compound	symmetry	case	method	remark	largest spin moment on one atom [μB]	experiment
tetragonal CuSO₄	P4̄2c, no. 112	-	hybrid DFT (HSE06)	-	0.817	CuSO4 (CuSO4 type, Pnma): ordered moment 0.8 μB (for Cu, neutron diffraction)
monoclinic Cs₄RuO₄(010) slab	C2/m, no. 12	6.6 Å thin film	r2SCAN+rVV10	-	1.034	-
BiFeAl2O6	R3	-	TASK	not the ground state	4.203	-
monoclinic CoC₆N₆H₈O₂	C2/m, no. 12	-	DFT (r2SCAN)	-	2.662	-
tetragonal Cu₂MnSiS₄	I4̄2m, no. 121	-	BEEF-vdW	-	4.228	Cu2MnSiS4 (Pmn21): ordered moment 4.1 μB (for Mn, give or take 0.1, at 2 K, by neutron diffraction, on a powder)
MnCo3Ga2	Cmmm	-	hybrid DFT (HSE06)	-	3.808	-
tetragonal Rb₂KVOF₅	I4mm, no. 107	-	DFT (r2SCAN)	-	0.760	-
rhombohedral Ru₄Co(0001) slab	R3̄m, no. 166	10.6 Å thin film	DFT (PBEsol)	doubtful	1.146	-
Ruddlesden–Popper NaPrTiO₄(100) slab	-	3.7 Å thin film	DFT (PBEsol)	-	1.783	-
monoclinic Pd₂CoCuO₄	P2/m, no. 10	-	hybrid DFT (HSE06)	-	0.962	-
tetragonal MgTa₂O₆	P4₂/mnm, no. 136	Ru_Ta, 1-in-8 replacement	DFT (r2SCAN)	doubtful	1.767	-
tetragonal Ba₂CrO₃F(100) slab	P4/nmm, no. 129	3.9 Å thin film	DFT (PBEsol)	-	2.283	-
Ag2Te3Mo3O16	C2	neutral Te interstitial, 24-atom cell	DFT (PBEsol)	doubtful: differences from other cells or methods may come from unequal k-meshes, smearings or other settings	0.785	-
H2CuFe2As2O10	P-1	-	vdW-DF-cx	not the ground state	4.009	-
MnBiSe2I	C2/m	-	r2SCAN+rVV10	not the ground state	4.584	-
monoclinic Sr₂GdRuO₆	P2₁/c, no. 14	-	SCAN+rVV10	not the ground state	6.842	-